When a (010)-oriented monoclinic Cs2SiH2F4 surface (C2/m, #12) (11.8 Å film) is calculated with N12-SX, the calculated band-gap energy is 5.13 eV.
When tetragonal TiRu3Al2 (P4/mmm, #123) is calculated with r2SCAN+D3(BJ), the calculated band-gap energy is 0.00 eV.
When orthorhombic Na2PtS2 (Immm, #71) is calculated with HISS+SOC, the calculated band-gap energy is 2.42 eV.
We ran r2SCAN meta-GGA on a (110)-oriented tetragonal Ti4PtZn surface (P4/mmm, #123) (8.8 Å film) and found that its calculated band-gap energy is 0.00 eV.
We ran HSE06 hybrid DFT on tetragonal NdCuAl3 (I4mm, #107) and found that its calculated band-gap energy is 0.00 eV.
When tetragonal DyVO4 (I4_1/amd, #141) is calculated with HSEsol, the calculated band-gap energy is 3.70 eV. Experimentally, it has an optical gap of 3.72 eV (roughly, at an unstated temperature, by diffuse reflectance, on a polycrystal).
We ran HSE06@PBE on a (001)-oriented monoclinic In2O3 surface (C2/m, #12) (19.8 Å film) and found that its calculated band-gap energy is 2.30 eV. When bulk In2O3 (cubic bixbyite, Ia-3) is measured, the band gap is 2.9 eV (indirect).
We ran HSE12s on orthorhombic Fe5Co6Si (Immm, #71) and found that its calculated band-gap energy is 0.00 eV.